Mn₃Co₂Ni (P4/mmm, no. 123), -1.6% biaxial strain in the (001) plane by DFT (PBE) => volume 11.8 Å³ per atom
ordered GeS₀.₅Se₀.₂₅Te₀.₂₅ (Pm, no. 6), -1% biaxial strain in the (001) plane by rev-vdW-DF2 => volume 23.2 Å³ per atom
NbMoS₄ (P6̄m2, no. 187), +2% biaxial strain in the (0001) plane by GFN1-xTB (tight binding) => volume 17.6 Å³ per atom
orthorhombic potassium niobate by PET-OMat-S (machine-learned potential) => volume 13.7 Å³ per atom [lab value: volume 12.94 Å³/atom (diffraction)]
ordered Ge₀.₂₅Si₀.₇₅ (P3m1, no. 156), -3% biaxial strain in the (0001) plane by DFT (PBE) => volume 20.2 Å³ per atom
GeSi₂O₆ (C222, no. 21), -3% biaxial strain in the (001) plane by DFT (PBEsol) => volume 14.3 Å³ per atom
silica (SiO₂) (Ima2, no. 46), +1.6% biaxial strain in the (001) plane by PET-MAD-S 1.6 (machine-learned potential) => volume 18.4 Å³ per atom [lab value: unstrained SiO2 (P3221): volume 12.58 Å³/atom (298 K, diffraction)]
Pt₃Fe (Cmmm, no. 65), +1.5% biaxial strain in the (001) plane by MEAM (force field) => volume 14.5 Å³ per atom [lab value: unstrained Pt3Fe (Pm-3m): volume 14.42 Å³/atom (diffraction)]
ordered CuInSe₁.₅S₀.₅ (C2, no. 5), -0.8% uniaxial strain along [010] by SevenNet-l3i5+D3(BJ) (machine-learned potential) => volume 23.4 Å³ per atom
ε-cobalt monosilicide, +2% uniaxial strain along [001] by DFT (PBEsol) => volume 10.7 Å³ per atom
ordered W₀.₅Mo₀.₅ (Ama2, no. 40), -0.8% biaxial strain in the (010) plane by r2SCAN meta-GGA => volume 15.9 Å³ per atom
ZrCuAl₂ (P4/nmm, no. 129) by PET-OMat-S (machine-learned potential) => volume 16.7 Å³ per atom
ordered Zr₀.₂₅Ti₀.₇₅O₂ (P4̄m2, no. 115), -1.2% biaxial strain in the (110) plane by rigid-ion Morse (force field) => volume 12.1 Å³ per atom
ordered Sn₀.₂₅Si₀.₇₅O₂ (C2, no. 5) by DFT (PBEsol) => volume 15.5 Å³ per atom
cubic perovskite cesium lead fluoride, -1.5% biaxial strain in the (001) plane by DFT (PBE) => volume 23.0 Å³ per atom [lab value: unstrained CsPbF3 (Pm-3m): volume 21.77 Å³/atom (diffraction)]
B2 AlCo (Pm3̄m, no. 221) by r²SCAN+SOC => volume 11.3 Å³ per atom
NiSi (P63/mmc), started as wurtzite by vdW-DF2 => volume 16.9 Å³ per atom [lab value: NiSi (Pnma): volume 12.15 Å³/atom (diffraction)]
ordered Ba₀.₅Sr₀.₅ZrO₃ (P4/mmm, no. 123) by SevenNet-0+D3(BJ) (machine-learned potential) => volume 14.9 Å³ per atom
ordered Sr₀.₅Ca₀.₅TiO₃ (I4̄2m, no. 121) by DFT-LDA => volume 11.1 Å³ per atom
Cu₁₅Al₄ (P4/mmm, no. 123), -1% biaxial strain in the (001) plane by DFT (PBE) => volume 12.7 Å³ per atom
Pb₃Si₅ (Pmm2, no. 25) by DFT (PBEsol) => volume 26.6 Å³ per atom
rock-salt ScN (Fm-3m), +2% biaxial strain in the (111) plane by DFT (PBE) => volume 11.9 Å³ per atom [lab value: unstrained ScN (Fm-3m): volume 11.39 Å³/atom (diffraction)]
ordered Ta₁.₅Nb₁.₅Pb (R32, no. 155), -1.2% biaxial strain in the (0001) plane by PET-OMAD-S (machine-learned potential) => volume 18.6 Å³ per atom
TeMoO6 (P4/mmm), at 4.5 GPa by DFT (PBEsol) => volume 13.3 Å³ per atom